Calculated properties

According to r2SCAN, a sheet of TaSnTe4 has a calculated band gap of 0.00 eV.
At the PET-OMat-S (machine-learned potential) level, Au6GaSi2 [P-62m] shows a volume of 17.3 Å³ per atom.
Measurements on unstrained NaO4I (I41/a) find a highest zone-centre phonon of 847.3 cm⁻¹ (powder, 293 K, Raman). According to r2SCAN, NaO₄I [I4₁/a] (uniaxial strain ε = +2.4% along [110]) (remark: without LO-TO splitting) has a highest zone-center phonon frequency of 847 cm⁻¹.
At the HSE06@PBE level, Al₂AsSb [P3m1] (+2% isotropic strain within the (0001) plane) shows a calculated band gap of 0.75 eV.
At the PBE level, InGaAl2O6 [R3] (-3.6% biaxial strain in the (0001) plane) shows a mean electron effective mass of 0.34 electron masses.
At the RPBE level, K2MgSnF6 [C2/m] (remark: doubtful: it includes the strain energy of another functional's geometry) shows a formation energy of -2.74 eV per atom.
At the r2SCAN level, TaCrN2 [P4/mmm] (+4.5% biaxial strain in the (001) plane) shows a net magnetic moment of 0.77 μB per atom.
Experiment gives InN (P63mc) a volume of 15.39 Å³/atom (diffraction). According to PBEsol, wurtzite InN [P63mc] has a volume of 15.5 Å³ per atom.
At the rVV10 level, δ-niobium mononitride (remark: without LO-TO splitting) shows a highest zone-center phonon frequency of 364 cm⁻¹.
At the r2SCAN level, Y₂Re₄SiGeC₂ [Amm2] (12 GPa) shows a lattice constant a of 7.241 Å, a lattice constant b of 3.874 Å, a lattice constant c of 10.72 Å, a density of 11.56 g/cm³, a mean distance to the nearest neighbour of 2.176 Å and a shortest distance from C to its first shell of neighbours of 1.912 Å.
At the HSE06@PBE level, MgCd₂Se₂Te [P3m1] shows a calculated smallest direct gap of 1.390 eV.
At the PBE+U level, NdGd₂AlO₆ [Cmc2₁] shows a formation energy of -3.76 eV per atom.
At the PBE level, a freestanding sheet of SnZnTe₂ shows a lowest optical phonon at the zone centre (negative if imaginary) of 27.37 cm⁻¹.
According to r2SCAN, InGaSe₂ [I222] (+1.2% isotropic strain within the (001) plane) has a longest distance from Ga to its first shell of neighbours of 3.471 Å and a strain normal to the (001) plane of -0.901 %.
According to PBEsol, PbCdTe₂ [P3m1] has a density of 6.095 g/cm³, a mean distance to the nearest neighbour of 2.871 Å, a lattice constant a of 4.565 Å, a lattice constant c of 8.677 Å and a mean distance from the Te site to its first shell of neighbours of 2.909 Å.
According to rVV10, Hf₃TaSe₇Te [P3m1] (uniaxial strain ε = +3% along [0001]) has a density of states within about 0.4 eV of the Fermi level of 0.286 states/eV per atom, an energy relative to the unstrained cell of 2.617 meV/atom and a uniaxial stress, positive in tension of 1.034 GPa.